- 6H-zinc sulfide (No. 186), [11-20] axis strained uniaxially by -3%: HSE06 (remark: doubtful: the cell may not be fully relaxed) a-axis lattice constant 3.842 Å, length of lattice vector c 18.93 Å, crystal density 4.106 g/cm^3, average strain perpendicular to the loading direction 1.043 % [experimental value: unstrained ZnS (6H, P63mc): a = 3.82, c = 18.72 Å, density = 4.099 g/cm³]
- C4H5N3O2 (No. 1), [010] axis strained uniaxially by +1%: HSE06+D3 a-axis lattice constant 4.046 Å, b-axis length 5.747 Å, length of lattice vector c 6.009 Å, crystal density 1.567 g/cm^3, mean nearest-neighbour (NN) spacing 1.169 Å, distance from carbon to the closest atom in its first coordination shell 1.079 Å [experimental value: C4H5N3O2 (P1): a = 3.898, b = 5.723, c = 6.267 Å (single crystal, 104.8 K, single-crystal X-ray diffraction, on the paper's own axes)]
- Al3In3P2N3Sb (No. 25), (100)-plane biaxial strain: +0.5%: r2SCAN a-axis lattice constant 3.904 Å, b-axis length 10.44 Å, length of lattice vector c 5.427 Å, crystal density 4.891 g/cm^3, mean nearest-neighbour (NN) spacing 2.153 Å, distance from antimony to the closest atom in its first coordination shell 2.569 Å
- WMn2Ge (No. 123): r2SCAN a-axis lattice constant 2.976 Å, length of lattice vector c 5.678 Å, crystal density 12.10 g/cm^3, mean nearest-neighbour (NN) spacing 2.533 Å, distance from manganese to the closest atom in its first coordination shell 2.528 Å, first-shell Mn bond distance (max.) 2.976 Å